Simulation summary

## AgInSe2 (space group R-3m), -0.75% biaxial strain in the (11-20) plane
r²SCAN+D4 results
density of states within about 0.2 eV of the Fermi level: 0.215 states/eV per atom
mean Fermi velocity: 3.592 10⁵ m/s
energy relative to the unstrained cell: 0.878 meV/atom
mean in-plane stress, positive in tension: -0.853 GPa

## fluorite-type AuIn2, +1.6% uniaxial strain along [111]
r²SCAN results
density of states within about 0.2 eV of the Fermi level: 0.334 states/eV per atom
mean Fermi velocity: 11.93 10⁵ m/s
uniaxial stress, positive in tension: 0.639 GPa

## TiMo2RuN4 (space group P-3m1)
r²SCAN-L results
density of states within about 0.2 eV of the Fermi level: 0.692 states/eV per atom

## Si2CGe (space group Pmn21), +2.4% uniaxial strain along [010]
PBEsol results
density of states within about 0.2 eV of the Fermi level: 0.199 states/eV per atom
energy relative to the unstrained cell: 3.013 meV/atom
uniaxial stress, positive in tension: 1.381 GPa

## CaScCu2Pb2 (space group P-3m1)
r²SCAN+rVV10 results
density of states within about 0.2 eV of the Fermi level: 0.420 states/eV per atom

## PdAu2Zn2 (space group R-3m), -0.5% biaxial strain in the (0001) plane
r²SCAN+D3(BJ) results
density of states within about 0.2 eV of the Fermi level: 0.203 states/eV per atom
energy relative to the unstrained cell: 0.683 meV/atom
mean in-plane stress, positive in tension: -1.353 GPa

## Ta3Mo2 (space group I4/mmm)
r²SCAN results
density of states within about 0.2 eV of the Fermi level: 0.858 states/eV per atom

## VRu (space group P4/mmm)
PBEsol results
density of states within about 0.2 eV of the Fermi level: 1.595 states/eV per atom
mean Fermi velocity: 3.052 10⁵ m/s

## VW2B2 (space group P4/mbm)
HISS+SOC results
density of states within about 0.2 eV of the Fermi level: 0.283 states/eV per atom

## Hf3Ti2In (space group Cmmm), at 1.5 GPa
PBEsol results
density of states within about 0.2 eV of the Fermi level: 1.222 states/eV per atom

## CaMn2P2 (space group P-3m1), -0.75% uniaxial strain along [0001]
LDA results
density of states within about 0.2 eV of the Fermi level: 0.740 states/eV per atom
spin polarisation near the Fermi level: 9.76 %
largest spin moment on one atom: 1.945 μB
expt.: unstrained CaMn2P2 (P-3m1): ordered moment 4.2 μB (single crystal, for Mn, 6 K, single-crystal neutron diffraction)

## FeAu2Cu (space group P4/mmm)
r²SCAN+rVV10 results
density of states within about 0.2 eV of the Fermi level: 0.502 states/eV per atom
mean Fermi velocity: 6.217 10⁵ m/s
spin polarisation near the Fermi level: -45.99 %
largest spin moment on one atom: 3.252 μB

## MoRu (space group Pm-3m)
r²SCAN results
remark: doubtful
density of states within about 0.2 eV of the Fermi level: 1.176 states/eV per atom
spin polarisation near the Fermi level: 28.38 %
largest spin moment on one atom: 0.662 μB

## BaCuSi2 (space group R-3m)
SCAN results
density of states within about 0.2 eV of the Fermi level: 0.332 states/eV per atom

## VW2 (space group I4/mmm)
LDA results
density of states within about 0.2 eV of the Fermi level: 0.418 states/eV per atom
mean Fermi velocity: 7.502 10⁵ m/s

## SrMg2ZnGa (space group I4mm)
SOGGA11 results
density of states within about 0.2 eV of the Fermi level: 0.668 states/eV per atom

## TaVNi6 (space group Cmmm)
HSEsol results
density of states within about 0.2 eV of the Fermi level: 0.314 states/eV per atom

## Rh3Sn (space group I4/mmm)
rMS-RPBEl results
density of states within about 0.2 eV of the Fermi level: 1.246 states/eV per atom
mean Fermi velocity: 2.161 10⁵ m/s

## LaCaSi4 (space group P6/mmm)
WC results
density of states within about 0.2 eV of the Fermi level: 0.502 states/eV per atom

## Ti6PdPt (space group Pm-3)
HISS results
density of states within about 0.2 eV of the Fermi level: 0.718 states/eV per atom

## TaPt (space group Cmcm)
optB88-vdW results
density of states within about 0.2 eV of the Fermi level: 0.927 states/eV per atom
mean Fermi velocity: 3.318 10⁵ m/s

## Ba2AuCu (space group R3m), +1.2% uniaxial strain along [1-100]
TM results
density of states within about 0.2 eV of the Fermi level: 0.705 states/eV per atom
mean Fermi velocity: 3.373 10⁵ m/s

## Nb2CrMn (space group Fm-3m), -2% uniaxial strain along [001]
PBEsol results
density of states within about 0.2 eV of the Fermi level: 0.793 states/eV per atom
mean Fermi velocity: 4.023 10⁵ m/s
energy relative to the unstrained cell: 6.516 meV/atom
uniaxial stress, positive in tension: -7.485 GPa

## Hf2Mn3Ga (space group R-3m), +1% biaxial strain in the (0001) plane
PBEsol results
density of states within about 0.2 eV of the Fermi level: 1.017 states/eV per atom
energy relative to the unstrained cell: 3.336 meV/atom
mean in-plane stress, positive in tension: 3.672 GPa